Computed values

Hg₂Cd₂Se₂STe [Pm, No. 6] was studied in PET-MAD-S 1.6 (machine-learned potential), where its mean atomic volume equals 29.8 Å³ per atom.

Within r²SCAN, Pt₂Cs₄S₂TeSe [Cm, No. 8] (pressure: 6 GPa) is found to have a mean atomic volume of 28.0 Å³ per atom.

Mo₆Ta [R3̄m, No. 166] was studied in PET-OMat-S (machine-learned potential), where its mean atomic volume equals 16.1 Å³ per atom.

Zn₆ScY [P4/mmm, No. 123] was studied in MACE-MPA-0 (machine-learned potential), where its mean atomic volume equals 17.0 Å³ per atom.

In3AlN3As [Pm] was studied in GGA-PBEsol, where its mean atomic volume equals 17.2 Å³ per atom.

In₂Sc₂YN₅ [Cm, No. 8] (biaxially strained by +3% in the (001) plane) was studied in r²SCAN, where its mean atomic volume equals 13.0 Å³ per atom.

Within HSE, Al₄P₃Sb [P3m1, No. 156] is found to have a mean atomic volume of 22.5 Å³ per atom.

Within r²SCAN, Ac₂ZnO₄ [I4/mmm, No. 139] is found to have a mean atomic volume of 14.9 Å³ per atom.

Within LAK, Ti₈CN [Fm3̄m, No. 225] is found to have a mean atomic volume of 15.2 Å³ per atom.

MgTe [R3m, No. 160] was studied in PET-OMat-S (machine-learned potential), where its mean atomic volume equals 34.5 Å³ per atom. Experimentally, MgTe (P63mc) has a volume of 32.42 Å³/atom (diffraction).

Within HSE, Zn₂Ti [P6̄2m, No. 189] is found to have a mean atomic volume of 15.1 Å³ per atom. Experimentally, Zn2Ti (P63/mmc) has a volume of 15.19 Å³/atom (diffraction).

Within PET-MAD-S 1.6 (machine-learned potential), SrTe [P63/mmc] is found to have a mean atomic volume of 37.9 Å³ per atom.

Within DFT-LDA, Ca₂Sr₂As₂S [I4/mmm, No. 139] is found to have a mean atomic volume of 28.3 Å³ per atom.

Within r²SCAN, ZrSiC₂ [P3m1, No. 156] is found to have a mean atomic volume of 13.4 Å³ per atom.

Within r²SCAN, Cs2VI3F [Immm] (+1% uniaxial strain along [010]) is found to have a mean atomic volume of 37.4 Å³ per atom.

A15 IrMo₃ (pressure: 7.5 GPa) was studied in DFT-LDA, where its mean atomic volume equals 14.6 Å³ per atom.

Within r2SCAN+D3(BJ)+SOC, Hg2Zn2SSe3 [R3m] is found to have a mean atomic volume of 24.6 Å³ per atom.

AlLa₃O [Pm3̄m, No. 221] was studied in r²SCAN, where its mean atomic volume equals 25.6 Å³ per atom.

Within GGA-PBEsol, SiGe [I212121] is found to have a mean atomic volume of 21.3 Å³ per atom.

Within rVV10, W₂V₂O₁₁ [R3̄m, No. 166] is found to have a mean atomic volume of 14.3 Å³ per atom.

AlSb [P4₂/mnm, No. 136] was studied in r²SCAN, where its mean atomic volume equals 31.0 Å³ per atom. When AlSb (F-43m) is measured, the volume is 28.86 Å³/atom (diffraction).

GeO₂ [Pna2₁, No. 33] (uniaxial [100] strain of +0.5%) was studied in SevenNet-0 (machine-learned potential), where its mean atomic volume equals 16.3 Å³ per atom. In experiments on unstrained GeO2 (P42/mnm), the volume is 9.26 Å³/atom (diffraction).

Within LDA+U, rhombohedral ZnIn2S4 [R3m] is found to have a mean atomic volume of 21.6 Å³ per atom. When it is measured, the volume is 22.65 Å³/atom (diffraction).

YCO [C2/m] was studied in GGA-PBEsol, where its mean atomic volume equals 13.8 Å³ per atom.

Sc3Hf2ZrIr6 [C2/m] was studied in PET-MAD-S 1.6 (machine-learned potential), where its mean atomic volume equals 17.2 Å³ per atom.

PbSnGe₃Si₃ [Pm, No. 6] (biaxially strained by +2% in the (001) plane) was studied in PET-OMAD-S (machine-learned potential), where its mean atomic volume equals 25.4 Å³ per atom.

W₂Hf₃ [R3̄m, No. 166] was studied in GGA-PBEsol, where its mean atomic volume equals 18.8 Å³ per atom.

SnCuF₆ [P1̄, No. 2] (uniaxial [010] strain of -3%) was studied in r²SCAN, where its mean atomic volume equals 12.9 Å³ per atom. Experiment gives unstrained SnCuF6 (P-1) a volume of 13.44 Å³/atom (diffraction).

Within GGA-PBEsol, NiRuSc₂ [P4/mmm, No. 123] (pressure: 10 GPa) is found to have a mean atomic volume of 14.6 Å³ per atom.

Within rSCAN, Cd₂SSe [P4̄m2, No. 115] is found to have a mean atomic volume of 27.1 Å³ per atom.

Within GGA-PBEsol, Al₂AgTa [P4/mmm, No. 123] is found to have a mean atomic volume of 16.1 Å³ per atom.

Within TM, Ac₄N₂Se₃ [C2/m, No. 12] is found to have a mean atomic volume of 27.7 Å³ per atom.